AsPS₄ [C222₁]; HSE06+D3; E_f -0.16 eV per atom
BaMgSbAs [I4/mmm]; r2SCAN+rVV10; E_f -1.05 eV per atom
Na₂PtI₆ (sodium platinum iodide) [Fm3̄m]; r²SCAN; E_f -0.66 eV per atom
NaPdH [P4/mmm]; r²SCAN; E_f -0.23 eV per atom
Sb₂Se₂S [R3̄m]; rev-vdW-DF2; E_f -0.28 eV per atom
Y2AlTaO7 [P21]; r²SCAN; E_f -3.53 eV per atom
La₃MgO (lanthanum magnesium oxide) [Pm3̄m]; r²SCAN; E_f -1.32 eV per atom
ordered Ga₀.₅Al₀.₅N [P3m1]; r2SCAN+D4; E_f -1.20 eV per atom
La₂NSeF [I4̄m2]; r²SCAN; E_f -2.66 eV per atom
LiTlTe2 [I-42d]; r2SCAN+rVV10; E_f -0.52 eV per atom
Sr₂TiGeO₆ [Fm3̄m]; r2SCANh; E_f -3.00 eV per atom
Li2CuP [P63/mmc]; r²SCAN; E_f -0.64 eV per atom
BiBrCl₂ [C2/m]; r2SCAN+D4; E_f -1.05 eV per atom
Hf₂NS [P6₃/mmc]; r²SCAN; E_f -1.65 eV per atom
rock-salt CrN [Fm3̄m]; r²SCAN; E_f -0.86 eV per atom [experiment: formation enthalpy -29.8 kcal/mol (298 K)]
YBiXe₂F₆ [Fm3̄m]; r²SCAN; E_f -2.63 eV per atom
orthorhombic LaGaO₃ [Pnma]; r²SCAN; E_f -2.97 eV per atom
TlSH [P2₁/m]; r2SCAN+rVV10; E_f -0.29 eV per atom
PbCdF₄ (lead cadmium fluoride) [P4/mmm]; r²SCAN; E_f -2.50 eV per atom
cubic YH₃; r²SCAN; E_f -0.63 eV per atom [experiment: YH3 (P-3c1): formation enthalpy -64 kcal/mol (298.15 K)]
SrCaN (strontium calcium nitride) [R3m]; r2SCAN+rVV10; E_f -0.81 eV per atom
In2GaAlP4 [I-4]; r²SCAN; E_f -0.50 eV per atom
Cs₂RhTlH₆ (cesium rhodium thallium hydride) [Fm3̄m]; HSE06; E_f -0.24 eV per atom
La3Se4 [I-43d]; r²SCAN; E_f -2.30 eV per atom [experiment: formation enthalpy -1340 kJ/mol (298 K)]
lenaite (AgFeS₂); r²SCAN; E_f -0.44 eV per atom
Y₄SnCN₂ [P3m1]; PBE; E_f -1.09 eV per atom
NaAuF₂ (sodium gold fluoride) [R3̄m]; r²SCAN; E_f -1.89 eV per atom
Rb2PbBr6 [I4/m]; r²SCAN; E_f -1.26 eV per atom
intermetallic Ta₂Sn [Pnma]; r²SCAN; E_f -0.02 eV per atom
SrAgTeF [P4/nmm]; r2SCAN+rVV10; E_f -2.17 eV per atom
ZnAl₃ZrN₅ (zinc aluminum zirconium nitride) [R3m]; r2SCAN+rVV10; E_f -1.44 eV per atom
MnBr₃ (manganese bromide) [R3]; r2SCAN+rVV10; E_f -0.92 eV per atom